MgHg3S2Se2 (space group R3m) by r²SCAN -> lowest optical phonon at the zone centre (negative if imaginary) -117.9 cm⁻¹
SnSe2 (space group I-42d), -4.5% [110] uniaxial strain by AM05 -> volume 32.3 Å³/atom; vs measured: unstrained SnSe2 (P-3m1): volume 25.74 Å³/atom (diffraction)
tetragonal PdO, +3% [001] uniaxial strain by r²SCAN -> mean transverse strain -1.383 %
CsVOBr2Cl2 (space group C2) by HSE (remark: doubtful: the cell and its end members may not have kept one structure) -> energy of mixing from CsVOCl4 and CsVOBr4 in the C2 structure -1.721 meV/atom
HfZrCo2As2 (space group P-4m2) by HSE -> calculated band gap 1.88 eV
AlGaSi2O6 (space group P31m) by GGA-PBEsol -> volume 11.4 Å³/atom
Hf2ZrGa3Al6 (space group Fmmm), under biaxial strain of +0.8% in the (001) plane by r²SCAN -> lattice constant a 5.548 Å, lattice constant b 9.124 Å, lattice constant c 16.50 Å, density 6.515 g/cm³, mean distance to the nearest neighbour 2.746 Å, shortest distance from Al to its first shell of neighbours 2.745 Å
Bi4SOSe2Cl4 (space group Cm) by MACE-MPA-0+D3(BJ) (machine-learned potential) (remark: doubtful: it relaxed to a cell whose proportions differ from the given one's by over 8%) -> bulk modulus 26 GPa